Simulation summary

DD-RSH-CAM with spin-orbit coupling gives Ag3SbSe2S2 (No. 5) a theoretical energy gap of 1.23 eV.
In experiments on Ca2Nb2O7 (phase not stated), the band gap is 4.3 eV (powder). HSE predicts that cubic pyrochlore Ca2Nb2O7 has a theoretical energy gap of 2.93 eV.
DD-r²SCANH with spin-orbit coupling predicts that MgIn10Se10S6 (No. 166) has a theoretical energy gap of 1.10 eV.
HSE gives Ba3NbVO7(O2) (No. 1) a theoretical energy gap of 5.11 eV.
r²SCANh gives LiZn5Ta5O17(SO4) (No. 9) a theoretical energy gap of 4.89 eV.
r²SCAN predicts that KZr3O2N2 (No. 160) has a theoretical energy gap of 0.00 eV.
HSE predicts that MgHg2Cd8TcS12 (P1) has a theoretical energy gap of 1.31 eV.
HSE predicts that Li2MgNiAs2 (I-42d) has a theoretical energy gap of 1.07 eV.
r²SCAN predicts that Sc9Sn2N8 (P-3m1) has a theoretical energy gap of 0.00 eV.
HSE gives LiIn2AlSb2Te2 (No. 113) a theoretical energy gap of 1.27 eV.
HSE predicts that Cs2NaSiSe (No. 111) has a theoretical energy gap of 1.91 eV.
In experiments on InTe (tetragonal TlSe-type, I4/mcm), the band gap is 0.4 eV (77 K, scanning tunnelling spectroscopy). HSE predicts that InTe (No. 166) has a theoretical energy gap of 0.96 eV.
Experiment gives GeAs (monoclinic layered, C2/m) a band gap of 0.8 eV (single crystal, 77 K, scanning tunnelling spectroscopy). r²SCAN gives GeAs (No. 176) a theoretical energy gap of 1.55 eV.
r²SCAN+rVV10 predicts that NaTi3Sb5 (P6/mmm) has a theoretical energy gap of 0.00 eV.
HSE06+D3 predicts that W4(AsN2)(N3)23 (No. 1) has a theoretical energy gap of 1.97 eV.
HSE gives Hg2CdZnTe4 (No. 121) a theoretical energy gap of 0.84 eV.
r²SCANh predicts that Ag48PbS23 (No. 38) has a theoretical energy gap of 0.56 eV.
r²SCAN gives Pd4GaAl4 (No. 166) a theoretical energy gap of 0.00 eV.
r²SCAN gives Ti7WRu6 (No. 148) a theoretical energy gap of 0.00 eV.
r²SCAN gives RaPd5 (No. 62) a theoretical energy gap of 0.00 eV.
GW (G0W0@r²SCAN) gives ScBeAlSiC3 (P63mc) a theoretical energy gap of 0.95 eV.
Experiment gives Sb2O3 (phase not stated) a band gap of 4.2 eV. HSE gives Sb2O3 (No. 164) a theoretical energy gap of 3.67 eV.
HSE gives Fe4AsP3 (Pm) a theoretical energy gap of 0.00 eV.
r²SCAN predicts that W3BC (No. 63) has a theoretical energy gap of 0.00 eV.
HSE gives Al16Sb19 (No. 146) a theoretical energy gap of 1.21 eV.
HSE predicts that Ni5Zn3GaAs (No. 99) has a theoretical energy gap of 0.00 eV.
HSE gives La2YMgO5Cl (No. 54) a theoretical energy gap of 4.35 eV.
HSE gives BSb (P63mc) a theoretical energy gap of 1.35 eV.
As measured, Zn2GeO4 (R-3) has a band gap of 4.68 eV. HSE gives Zn2GeO4 (R-3) a theoretical energy gap of 4.05 eV.
r²SCAN+U gives Mg4V4SiP15O48 (No. 1) a theoretical energy gap of 0.00 eV.
HSE gives LiMgCdGaO4 (No. 7) a theoretical energy gap of 3.81 eV.
HSE gives CaTa2O4 (Pbcm) a theoretical energy gap of 2.23 eV.